Calculations on a neutral As-on-Al antisite defect (As_Al) (site 1 of 4) in Ga3Al4PAs6 [Cm, monoclinic] (42-atom supercell) with PBEsol+D3(BJ) yield a total magnetic moment per cell of 0.001 Bohr magnetons and a highest spin moment of any atom of 0.000 Bohr magnetons.
Calculations on a neutral S vacancy in TiSn2SSe5 [P3m1] (36-atom cell, from the pure elements) with r2SCAN+rVV10 (remark: doubtful: it includes the strain energy of another functional's geometry) yield a formation enthalpy of 1.88 eV.
When undoped Ag2O (Pn-3m) is measured, the band gap is 1.2 eV. Calculations on Pb substituting for Ag (site 1 of 2) in Ag2O [Cmme] (under +1.6% of biaxial strain in the (110) plane, 1 in 16) with DFT (PBEsol) yield a calculated largest E_g near the Fermi energy of 0.549 eV and a calculated energy separation between the highest filled and lowest empty states of 0.000 eV.
With MACE-MPA-0+D3(BJ) (machine-learned potential), we obtain for Y3NbO7 [Cmcm, orthorhombic] a cell volume per atom of 13.4 Å3/atom.
With HSE06 hybrid DFT, we obtain for GeSb2Te4 [R3m, rhombohedral] a calculated energy band gap of 0.37 eV.
In the lab, MnS2 (Pa-3) shows a volume of 18.76 Å³/atom (diffraction). Calculations on MnS2 [Fd-3m, cubic] with PET-OMat-S (machine-learned potential) yield a cell volume per atom of 18.4 Å3/atom.
With PET-OMat-S (machine-learned potential), we obtain for a neutral vacant P site (Va_P) in Hf2Nb2C2PN [I4/mmm, tetragonal] (32-atom host supercell, chemical potentials taken from the elemental phases) a formation enthalpy of -0.25 eV.
Calculations on a neutral C interstitial in Ti5NbN6 [C2/m] (36-atom cell) with DFT (PBEsol) yield a DOS within ~0.4 eV of E_F of 0.394 states/eV per atom.
Calculations on Cs2NiPd2Se4 [Fmmm, orthorhombic] with SevenNet-0 (machine-learned potential) yield a cell volume per atom of 29.5 Å3/atom.
With DFT (PBE), we obtain for the (010) surface of TiGeO4 [Cmmm] (9.8 Å film) an E_surf of 0.95 J/m2.
With HSEsol, we obtain for a nanosheet of TlGaSeTe [R3m, rhombohedral] (2-layer stack) a calculated energy band gap of 0.90 eV.
With GFN1-xTB (tight binding), we obtain for In3AlGaP5 [Cm, monoclinic] a cell volume per atom of 24.3 Å3/atom.
With DFT-LDA, we obtain for the (001) surface of HfZrN2 [I41/amd] (9.0 Å film) a vacuum work function of 2.46 eV.
With DFT (PBE), we obtain for WC-type MoP (remark: doubtful: it includes the strain energy of another functional's geometry) an enthalpy of formation of -0.68 eV atom⁻¹.
Calculations on InVO3 [Pnma] with DFT (PBEsol) yield a cell volume per atom of 10.7 Å3/atom.
Measurements on InS (Pnnm) find a smallest direct gap of 2.58 eV (orthorhombic, single crystal, 10 K, optical absorption). With DFT (PBEsol), we obtain for orthorhombic InS a calculated smallest direct gap of 1.464 eV.
With DFT (PBEsol), we obtain for neutral N in an interstitial position (N_i) in Cu3Sn [P63/mmc, hexagonal] (24-atom simulation cell, Cu-rich chemical potentials) a formation enthalpy of 2.33 eV.
Calculations on HfZr [P-6m2] with DFT (PBE) yield a cell length a of 3.216 Å, a length of lattice vector c of 5.116 Å, a crystal density of 9.771 g/cm³, an average distance from each atom to its closest neighbor of 3.161 Å and a min. internuclear distance of 3.161 Å.
With DFT-LDA, we obtain for the (001) surface of CuS2 [Pa-3, cubic] (5.7 Å thick) an E_surf of 0.43 J/m2.
Calculations on Sn2Si6Ge3C5 [Imm2, orthorhombic] with MACE-MPA-0 (machine-learned potential) yield an enthalpy of formation of 0.38 eV atom⁻¹.
Calculations on a (001) film of Fe (about 7 Å thick, with Co for the outermost Fe) with DFT (PBE) yield a magnetization M of 2.27 μB/atom.
Calculations on the (11-20) surface of ordered Mg0.5Cd0.5Se [R3m, rhombohedral] (10.8 Å thick) with DFT (PBEsol) yield an EA of 4.12 eV.
Calculations on Au substituting for Ru in B2 RuAl [Pm-3m] (1 in 16) with LAK (remark: doubtful) yield a DOS within ~0.4 eV of E_F of 0.588 states/eV per atom.
Calculations on a neutral Si-on-Al antisite in SrAl2Si2 [P-3m1] (30-atom cell) with r2SCAN meta-GGA yield an average nearest-neighbor outward relaxation at the defect site of -0.092 Å and a largest host-atom relaxation distance of 0.160 Å.